DFT results

In experiments on KCl (Fm-3m), the formation enthalpy is -437 kJ/mol (298 K). PBE+D3 predicts that KCl has a formation energy of -2.12 eV atom⁻¹.
HSEsol predicts that Rb2Cu2TiS4 in P42/mcm has a formation energy of -1.22 eV atom⁻¹.
As measured, CeB4 (P4/mbm) has a = 7.198, c = 4.085 Å (D1_e (ThB4 type)). DFT (PBE) predicts that CeB4 in P4/mbm has a lattice parameter a of 7.176 Å and a cell length c of 4.075 Å.
When InSb (F-43m) is measured, the shear modulus is 22.1 GPa (isotropic average of measured elastic constants), the Young's modulus is 61.9 GPa (zincblende, isotropic polycrystal average), the Poisson's ratio is 0.298 (isotropic average of measured elastic constants), the C11 is 67.2 GPa (ZnS type, single crystal, adiabatic) and the C12 is 36.7 GPa (ZnS type, single crystal, adiabatic). HSEsol gives zinc-blende InSb in F-43m a G (polycrystalline average) of 25.5 GPa, a Young's modulus (isotropic average) of 65.1 GPa, a Poisson coefficient ν in the isotropic approximation of 0.279, a second-order elastic constant C11 of 71.4 GPa, a second-order elastic constant C12 of 37.8 GPa and a second-order elastic constant C13 of 37.8 GPa.